Simulation summary

[PBEsol+D3(BJ)] Hg3SbI3 (Pm, monoclinic): electron band mass = 0.06 m_e
[r2SCAN meta-GGA] low-pressure Mg3BN3, uniaxial [1-100] strain of -1.5%: strain-induced change in total energy = 0.995 meV/atom, uniaxial stress σ (positive in tension) = -1.681 GPa
[DFT-LDA] chalcopyrite MgSiN2 (I-42d, tetragonal): mean atomic volume = 10.4 Å³ per atom
[r2SCAN meta-GGA] Sn3Co6TiZr2 (Immm, orthorhombic): average bond length from Ti to its 8 closest atoms = 2.630 Å
[HSE06 hybrid DFT] L12 Ir3Ta, at 2 gigapascals: density of states N(E) averaged over approximately EF ± 0.2 eV = 0.213 states/eV per atom, mean Fermi velocity ⟨vF⟩ = 8.540 10⁵ m/s
[DFT (PBEsol)] Al2AgNaS4 (I-4, tetragonal) (remark: without LO-TO splitting): highest phonon wavenumber at q = 0 (without LO–TO splitting) = 439 cm⁻¹
[DFT (PBEsol)] Zn2SeTe (P3m1, trigonal), at 0.5 gigapascals: softest optical mode frequency at q = 0 (negative if unstable) = 27.53 cm⁻¹
[r2SCAN meta-GGA] Bi3SbSi2O10 (P1, triclinic) (remark: doubtful: the cell is unstable against strain in DFT): bulk modulus B = 65 GPa
[optPBE-vdW] AuHf2C (R3m, rhombohedral), using the Nb2AuC cell parameters: density of states N(E) averaged over approximately EF ± 0.2 eV = 0.826 states/eV per atom, mean Fermi velocity ⟨vF⟩ = 3.116 10⁵ m/s
[DFT (PBEsol)] Ga3AlP2Sb2 (Cmm2): bulk modulus B = 65 GPa
[r2SCAN meta-GGA] YPt2Al (R-3m): in-plane ρ0 × λ (⊥ c) = 9.368 10⁻¹⁶ Ω m²
[HSE06 hybrid DFT] PNO (I212121), +0.8% uniaxial strain along [100]: calculated energy gap = 6.76 eV
[PET-OMat-S (machine-learned potential)] Ir7Ti (Fm-3m, cubic), biaxially strained by +2% in the (001) plane: mean atomic volume = 14.9 Å³ per atom
[vdW-DF-C09] AlNaTe2 (I4/mcm, tetragonal): mean atomic volume = 28.3 Å³ per atom
[r2SCAN meta-GGA] PtSiS (Pca2_1, orthorhombic), at 10 gigapascals: softest optical mode frequency at q = 0 (negative if unstable) = 125.1 cm⁻¹, average electronic part of the relative permittivity = 13.01, mean long-wavelength refractive index = 3.607
[HSE06 hybrid DFT] BN (Fmm2, orthorhombic), shear strain of +2.25% between the [001] and [100] directions: calculated energy gap = 4.68 eV [expt.: unstrained BN (hexagonal, P63/mmc): band gap 5.8 eV (direct)]
[rSCAN] MgBeGe2P4 (I-4), -3.6% biaxial strain in the (001) plane: calculated smallest valence-to-conduction band gap at the same k-point = 1.682 eV
[r2SCAN meta-GGA] WC-type NbN, uniaxial [11-20] strain of -2%: mean atomic volume = 10.7 Å³ per atom [expt.: unstrained NbN (P-6m2): volume 10.44 Å³/atom (diffraction)]
[Hartree-Fock] ScAsO4 (I4_1/a, tetragonal): elastic tensor component C44 = 69.48 GPa, frequency of the highest optical mode at Γ in the computed cell = 944.5 cm⁻¹, Poisson's ratio (Hill) = 0.287, polycrystalline P-wave velocity = 7.846 km/s, polycrystalline shear wave velocity = 4.291 km/s, θD from elastic constants = 651.8 K
[optB88-vdW] Ba2SiSe5 (Cm): electron band mass = 0.87 m_e
[DFT (PBEsol)] Mo2W3Ta (Cmm2, orthorhombic): density of states N(E) averaged over approximately EF ± 0.2 eV = 0.440 states/eV per atom, G_VRH = 129.8 GPa, Hill-averaged Young's modulus = 338.9 GPa, unscreened plasma energy averaged over polarisation directions = 6.926 eV, directionally averaged resistivity–mean free path product = 8.698 10⁻¹⁶ Ω m², Poisson's ratio (Hill) = 0.305
[HISS] Ag2RbFrTe2 (P-3m1, trigonal), shear strain of +1.12% between the [11-20] and [1-100] directions: calculated smallest valence-to-conduction band gap at the same k-point = 1.506 eV, strain-induced change in total energy = 0.261 meV/atom, stress in shear = 0.203 GPa
[DFT-LDA] MoTi3C4 (I4/mmm): E_form = -0.76 eV per atom
[Stillinger-Weber (force field)] ZnSe: mean atomic volume = 22.8 Å³ per atom [expt.: volume 22.55 Å³/atom (diffraction)]
[optB88-vdW] Sn6S5Se (C2/m) (remark: doubtful: it includes the strain energy of another functional's geometry): E_form = -0.58 eV per atom
[HSE06 hybrid DFT] RbCsS (F-43m): calculated smallest valence-to-conduction band gap at the same k-point = 3.521 eV
[PET-OMat-S (machine-learned potential)] AuPt3Ca2 (R-3m, rhombohedral): G_VRH = 45.80 GPa, Hill-averaged Young's modulus = 121.1 GPa, elastic tensor component C11 = 185.9 GPa, elastic tensor component C12 = 80.83 GPa, elastic tensor component C13 = 75.42 GPa, elastic tensor component C33 = 182.4 GPa
[r2SCAN meta-GGA] CoPtO2 (R-3m, rhombohedral), biaxially strained by +2.4% in the (0001) plane: calculated energy gap = 0.00 eV [expt.: unstrained CoPtO2 (delafossite 3R, R-3m): band gap 0 eV (metallic, no gap)]
[DFT (PBEsol)] Ag3RhCu6 (Pm): E_form = 0.13 eV per atom
[PET-OMAD-S (machine-learned potential)] SnGeSi4 (I-4m2, tetragonal), shear strain of +1.2% between the [110] and [001] directions: Tr(κL)/3 at 300 K = 26.47 W m-1 K-1, lattice thermal conductivity κ⊥ (normal to c) at 300 K = 30.86 W m-1 K-1, c-axis lattice thermal conductivity at 300 K = 17.69 W m-1 K-1, κl,avg (300 K, no isotope scattering) = 29.06 W m-1 K-1
[DFT (PBEsol)] PbSn (R-3m), -3% uniaxial strain along [1-100]: mean atomic volume = 37.7 Å³ per atom
[r2SCAN meta-GGA] Sc2CdSe4 (P-42m, tetragonal): ε(0) = 9.4